First-principles data

r2SCAN+rVV10 predicts that the point defect V_S⁰ in Hf₃SSe₅ [P3m1] (63-atom host supercell) (remark: doubtful) has a total magnetic moment per cell of 0.005 Bohr magnetons.
PBEsol predicts that the point defect Ti_Pd⁰ in L12 Pd₃Ti [Pm3̄m] (32-atom host supercell) has a density of states N(E) averaged over approximately E_F ± 0.4 eV of 0.597 states/eV per atom.
PBEsol predicts that the point defect V_O⁰ (site 1 of 2) in ReNa₅O₆ [C2/m] (36-atom host supercell) has a total magnetic moment per cell of 2 Bohr magnetons.
PBE predicts that the (001) surface of Ag₅Mg₂ [C2/m] (thickness t = 19.8 Å) has a density of states N(E) averaged over approximately E_F ± 0.2 eV of 0.284 states/eV per atom.
PBEsol gives the (10-10) surface of Zr2TiN3 [P-3m1] (10.9 Å film) a surface energy γ of 2.86 J m⁻².
PET-MAD-S 1.6 (machine-learned potential) predicts that the (100) surface of TiZrGe₂Si₂ [C2] (thickness t = 6.6 Å) has a surface energy γ of 1.49 J m⁻².
In experiments on RbSO2F (P21/m), a = 7.175, b = 5.859, c = 4.842 Å (on the paper's own axes). r2SCAN gives rubidium fluorosulfite [P2₁/m] a unit-cell edge length a of 4.768 Å, a b lattice parameter of 5.893 Å, a cell length c of 7.033 Å and a conventional-cell β of 106.2 °.
As measured, NiAl (Pm-3m) has a volume of 11.96 Å³/atom (diffraction). PBE predicts that B2 nickel monoaluminide has a V/N of 12.1 A^3/atom.
PBE+D3 predicts that Al₅PAs₄ [R3m] has a conduction-band effective mass of 0.33 m_0.
HSE06@PBE gives the (110) surface of NaRbF₂ [P4/mmm] (thickness t = 7.9 Å) a computed E_g^dir of 6.330 eV.
PBEsol predicts that Hf₂Si₂SeS [P4mm] (remark: doubtful) has a Voigt–Reuss–Hill shear modulus of 87.63 GPa, a polycrystalline Young's modulus (Hill) of 214.4 GPa, an elastic stiffness coefficient c11 of 254.4 GPa, an elastic stiffness coefficient c12 of 78.66 GPa, an elastic stiffness coefficient c13 of 88.98 GPa and an elastic stiffness coefficient c33 of 162.9 GPa.
LDA predicts that the (001) surface of GaSc₂N₃ [I4/mmm] (thickness t = 6.6 Å) has an E_vac − E_CBM of 2.97 eV.
r2SCAN predicts that the point defect Si_Mg⁰ in orthorhombic magnesium silicon nitride [Pna2₁] (32-atom supercell, referenced to the pure elements) has a defect formation enthalpy ΔH_f of 4.79 eV.
HSE06 predicts that the (112̄0) surface of ZnCdS₂ [R3m] (thickness t = 9.8 Å) has a computed E_g^dir of 3.066 eV.
PBE+D3 predicts that a 2D slab of vulcanite (copper(II) telluride) [Pmmn] (thickness 1 layer) has a WF of 4.42 eV.
PBE+U predicts that TiHf₂SiO₈ [I4̄m2] (remark: doubtful: it includes the strain energy of another functional's geometry) has a HfSiO₄–HfTiO₄ mixing energy (I41/amd endmembers as reference) of 9.892 meV atom⁻¹.